Calculated properties

V₂O₅ (I4/mmm, no. 139), at 12 GPa by SevenNet-0 (machine-learned potential) → average volume per atom 14.5 A^3/atom [measured: V2O5 (Pmmn) at ambient pressure: volume 12.91 Å³/atom (diffraction)]